Compound; Symmetry; Case; experiment; Method; Remark; Result
C10H22MnN4O16P4; No. 2; under an applied pressure of 7.5 GPa; -; rVV10; -; magnetic moment 0.09 μB per atom
HgTe; P63/mmc; at 0.5 GPa; -; optPBE-vdW; doubtful; mean Fermi velocity 2.580 10⁵ m/s
Nb5Sb (niobium antimonide); No. 65; -; -; PET-OMat-S (machine-learned potential); -; volume 18.7 Å³ per atom
PdCu2Si (palladium copper silicide); No. 123; -; -; PET-OMat-S (machine-learned potential); -; formation energy -0.21 eV per atom
intermetallic Co2Al3; No. 194; under an applied pressure of 6 GPa; -; r2SCAN; -; "lattice constant a 3.893 Å; lattice constant c 10.49 Å; density 4.797 g/cm³; mean distance to the nearest neighbour 2.287 Å; mean distance from the Co site to its 8 nearest neighbours 2.382 Å"
Rb2UBr6 (rubidium uranium bromide); No. 225; -; -; TM; doubtful; "density of states within about 0.2 eV of the Fermi level 1.045 states/eV per atom; spin polarisation near the Fermi level 100 %"
intermetallic Cu2PtAl3; No. 123; -; -; SevenNet-l3i5 (machine-learned potential); -; "elastic constant C11 90.87 GPa; elastic constant C12 114.8 GPa; elastic constant C13 118.9 GPa; elastic constant C33 161.9 GPa; elastic constant C44 40.41 GPa"
Ti3Ru4; I4/mmm; on the lattice of Ti3Cu4; -; r2SCAN; -; calculated band gap 0.00 eV
SrMgSi (strontium magnesium silicide); No. 62; -; -; PBEsol; -; "lattice constant a 7.734 Å; lattice constant b 4.570 Å; lattice constant c 8.377 Å; density 3.141 g/cm³; mean distance to the nearest neighbour 2.921 Å"
RuPt4NiSi4 (ruthenium platinum nickel silicide); No. 38; uniaxial strain ε = +0.5% along [100]; -; HSE06; -; calculated band gap 0.00 eV
MgTeMoO6; No. 18; -; -; DD-r2SCANH; -; calculated smallest direct gap 4.946 eV
intermetallic NbAl5; No. 155; -; -; r2SCAN; -; "density 3.929 g/cm³; mean distance to the nearest neighbour 2.739 Å; lattice constant a 5.005 Å; lattice constant c 13.31 Å; mean distance from the Nb site to its 12 nearest neighbours 2.828 Å"
C26H17F2NO4; P-1; at 4 GPa; C26H17F2NO4 (P-1) at ambient pressure: volume 10.11 Å³/atom (173 K, diffraction); rVV10; -; volume 8.2 Å³ per atom
intermetallic Mg3Pt3Al2; No. 71; in the unit cell of Mg3Pt3Zn2; -; r2SCAN; -; "mean distance to the nearest neighbour 2.588 Å; mean distance from the Al site to its 12 nearest neighbours 2.740 Å"
Zr2N2Te; No. 164; uniaxial strain ε = -0.75% along [11-20]; -; PBEsol; -; volume 16.3 Å³ per atom
MgZn5S4Se2; P3m1; at 4 GPa; -; BLYP; -; hole mass (harmonic mean over directions) 0.427 m_e